{"formula": "Re3Ir", "sg": "Pm-3m", "case": "+2% biaxial strain in the (001) plane", "xc": "DFT (r2SCAN)", "D(E) averaged from about 0.2 eV below to about 0.2 eV above E_F [states/eV per atom]": 0.719, "average band velocity magnitude at E_F [10⁵ m/s]": 5.614, "mean in-plane stress (negative in compression) [GPa]": 10.34}
{"formula": "VF3Cl", "sg": "Pm-3m", "xc": "DFT (PBEsol)", "remark": "doubtful: the run may have ended in a false, metastable or unconverged electronic or spin state", "D(E) averaged from about 0.2 eV below to about 0.2 eV above E_F [states/eV per atom]": 1.583, "DOS spin polarization near E_F [%]": 13.98}
{"formula": "AsSb", "sg": "P2_1/m", "xc": "rev-vdW-DF2", "D(E) averaged from about 0.2 eV below to about 0.2 eV above E_F [states/eV per atom]": 0.204, "average band velocity magnitude at E_F [10⁵ m/s]": 6.442, "total-energy difference E − E_C2/m [meV atom⁻¹]": 90.21}
{"formula": "GaAs", "sg": "P2/m", "xc": "hybrid DFT (HSE06)", "D(E) averaged from about 0.2 eV below to about 0.2 eV above E_F [states/eV per atom]": 0.383, "average band velocity magnitude at E_F [10⁵ m/s]": 14.49}
{"formula": "rock salt gallium monotelluride", "sg": "Fm-3m", "case": "under uniaxial strain of +0.5% in the [110] direction", "xc": "vdW-DF3-opt1", "D(E) averaged from about 0.2 eV below to about 0.2 eV above E_F [states/eV per atom]": 0.407, "average band velocity magnitude at E_F [10⁵ m/s]": 11.26}
{"formula": "Sc3Ni4Zn2 intermetallic", "sg": "C2/m", "xc": "mBEEF", "D(E) averaged from about 0.2 eV below to about 0.2 eV above E_F [states/eV per atom]": 0.542}
{"formula": "RuNi2Cu3 intermetallic", "sg": "Pm", "xc": "DFT (r2SCAN)", "D(E) averaged from about 0.2 eV below to about 0.2 eV above E_F [states/eV per atom]": 0.981}
{"formula": "TiGa7 intermetallic", "sg": "Fm-3m", "case": "+1% biaxial strain parallel to (001)", "xc": "HSEsol", "D(E) averaged from about 0.2 eV below to about 0.2 eV above E_F [states/eV per atom]": 0.467, "energy difference ΔE with respect to the unstrained lattice [meV atom⁻¹]": 1.320, "mean in-plane stress (negative in compression) [GPa]": 1.218}
{"formula": "platinum tin silicide (Pt2SnSi)", "sg": "P2_1/m", "xc": "DFT (PBEsol)", "D(E) averaged from about 0.2 eV below to about 0.2 eV above E_F [states/eV per atom]": 0.327}
{"formula": "erbium monophosphide", "sg": "P6_3/mmc", "observed": "ErP (Fm-3m): ordered moment = 5.7 μB (for Er, at a low temperature, by neutron diffraction)", "xc": "LDA+U", "D(E) averaged from about 0.2 eV below to about 0.2 eV above E_F [states/eV per atom]": 0.160, "average band velocity magnitude at E_F [10⁵ m/s]": 4.573, "DOS spin polarization near E_F [%]": 1.66, "maximum spin magnetic moment on a single atom [Bohr magnetons]": 2.984}
{"formula": "CaInSn", "sg": "P63/mmc", "xc": "WC", "remark": "doubtful", "D(E) averaged from about 0.2 eV below to about 0.2 eV above E_F [states/eV per atom]": 0.357}
{"formula": "Y3FeIn", "sg": "Pm-3m", "xc": "hybrid DFT (HSE06)", "D(E) averaged from about 0.2 eV below to about 0.2 eV above E_F [states/eV per atom]": 0.662}
{"formula": "Hf2NiSi2", "sg": "C2/m", "xc": "HSE12s", "D(E) averaged from about 0.2 eV below to about 0.2 eV above E_F [states/eV per atom]": 0.406}
{"formula": "Zr2TaS2Se4", "sg": "P3m1", "case": "fixed TaMo2S2Se4 cell", "xc": "r2SCAN-L", "D(E) averaged from about 0.2 eV below to about 0.2 eV above E_F [states/eV per atom]": 0.470}
{"formula": "Ta2V3Rh intermetallic", "sg": "R-3m", "xc": "DFT (r2SCAN)", "D(E) averaged from about 0.2 eV below to about 0.2 eV above E_F [states/eV per atom]": 1.043, "shear modulus (VRH average) [GPa]": 86.65, "isotropic Young's modulus in the Voigt–Reuss–Hill (VRH) scheme [GPa]": 231.0, "single-crystal elastic constant C11 [GPa]": 335.6, "single-crystal elastic constant C12 [GPa]": 167.8, "single-crystal elastic constant C13 [GPa]": 169.5}
{"formula": "Hf6NiPt intermetallic", "sg": "Pm-3", "case": "fixed Nb6NiPt cell", "xc": "r2SCAN+rVV10", "D(E) averaged from about 0.2 eV below to about 0.2 eV above E_F [states/eV per atom]": 0.901}